Simulation summary

At the PBEsol level, Ag3Cu3Sn2 in Pmm2 (+1% biaxial strain in the (001) plane) shows a mean atomic volume of 16 Å^3/atom.
According to PBEsol, an ultrathin sheet of SSeV has a net spin moment of 0.3 μB per atom.
According to MACE-MPA-0 (machine-learned potential), Ag2Cu3NiSn2 in Pm (+1% uniaxial deformation along [001]) has an energy relative to the unstrained structure of 0.425 meV per atom and a stress along the uniaxial loading direction (positive for tension) of 0.846 GPa.
According to PBEsol, CNNbTa in P-6m2 (under biaxial strain of +2% in the (0001) plane) has a mean atomic volume of 11 Å^3/atom.
At the LDA level, NbO6PbSrTi in I-4 shows a density of states within about 0.2 eV of the Fermi energy of 0.223 states/eV per atom.
According to LDA, Cu3Ni3Si2 in Pmm2 has an E_form of -0.3 eV/atom.
According to HSE06@PBE, CaHfO8Ta2 in P2 (-1.6% uniaxial deformation along [001]) has a calculated min. direct gap of 5.984 eV.
According to PET-OMAD-S (machine-learned potential), TiTa in Cmmm (+1% biaxial strain in the (010) plane) has a mean atomic volume of 17 Å^3/atom.
According to revTPSS, MgPb in P-6m2 has a mean atomic volume of 26 Å^3/atom.
According to PBEsol, PdPtSi2 in P21/m (under biaxial strain of -1% in the (010) plane) has a lattice parameter a of 5.487 Å, a b lattice parameter of 3.598 Å, a unit-cell edge length c of 5.918 Å, a mass density of 10.16 g/cm^3, a mean nearest-neighbor separation of 2.416 Å and a shortest bond length from Pd to its first coordination sphere of 2.412 Å.
At the rigid-ion Morse (force field) level, O6SnSr2Ti in P4mm (under biaxial strain of +0.75% in the (001) plane) (remark: doubtful) shows a mean atomic volume of 13 Å^3/atom.
At the PBEsol level, AlIn2P5Sb2 in Cm shows a mean distance between the antimony site and the 4 closest atoms of 2.558 Å.
At the PET-MAD-S 1.6 (machine-learned potential) level, PbSSeZn in R3m shows a mean atomic volume of 28 Å^3/atom.
At the revPBE level, rock salt silver(I) fluoride (uniaxially strained by +2.4% along [001], zero transverse strain) shows a mean carrier speed at the Fermi energy of 2.184 10⁵ m/s.
At the PET-OMAD-S (machine-learned potential) level, Cs2Te3 in Cmc21 ([100], [010] shear strain component = +1.5%) shows an energy relative to the unstrained structure of 0.211 meV per atom and a σ_shear of 0.105 GPa.
At the PBEsol level, ordered Sn0.25Si0.25Ge0.5 in R3m (under biaxial strain of -1% in the (0001) plane) shows a mean atomic volume of 24 Å^3/atom.
At the PBEsol level, Fe3Li in Pm-3m shows an E_form of 0.3 eV/atom.
At the LDA level, W4S5Se3 in Pm (+3% biaxial strain in the (001) plane) shows a hole effective mass (harmonic mean over directions) of 0.647 m0.
At the HSE06@PBE level, ordered Mg0.5Hg0.5F2 in Cmmm shows a calculated min. direct gap of 4.384 eV.
According to r2SCAN, InAlP2 in R3m has a mean atomic volume of 23 Å^3/atom.
At the PBEsol level, NbSbTe4 in P-6m2 shows a density of states within about 0.2 eV of the Fermi energy of 0.794 states/eV per atom.
At the PBE level, ordered CuIn0.5Ga0.5O2 in P-3m1 (under biaxial strain of -2.4% in the (0001) plane) shows a wavenumber of the lowest-lying optical phonon at the Brillouin zone centre (negative if imaginary) of 42.92 cm-1.
At the PBEsol level, CGe4Pb2Si3 in R3m shows an E_form of 0.5 eV/atom.
According to PBE, TiTaCo6 in P4/mmm (+1.5% uniaxial strain along [100]) has a density of states within about 0.2 eV of the Fermi energy of 1.103 states/eV per atom.
At the r2SCAN level, ordered Cd0.5Mg0.5S0.5Se0.5 in P3m1 (+1% uniaxial deformation along [1-100]) shows an average electron effective mass of 0.19 m0.
Experiment gives unstrained Ba2O6ScTa (Fm-3m) a band gap of 4.66 eV (powder, diffuse reflectance). At the PBEsol level, Ba2O6ScTa in P4/mmm (fixed Ba2AlTaO6 cell) shows a calculated E_g of 0.9 eV.
At the PBE level, BaNi9As5 in P63/mmc shows a mean atomic volume of 15 Å^3/atom.
According to PBEsol+D3, CdTe3Zn2 in P3m1 (uniaxially strained by +2% along [1-100], zero transverse strain) has a calculated min. direct gap of 0.540 eV.
According to PBEsol, ordered Mg0.5Zn0.5Rh2O4 in F-43m (remark: doubtful) has an E_form of -1.1 eV/atom.
At the RPBE level, Mg3GaC in Pm-3m shows a mean atomic volume of 18 Å^3/atom.
At the GW (G₀W₀@PBE) level, PbSeSnTe in Pmn21 shows a calculated min. direct gap of 0.975 eV.
At the PBEsol level, Sn4SeTe3 in P4/mmm (on the lattice of Pb4SeTe3) shows a mean nearest-neighbor separation of 3.132 Å and a mean distance between the tin site and the 6 closest atoms of 3.184 Å.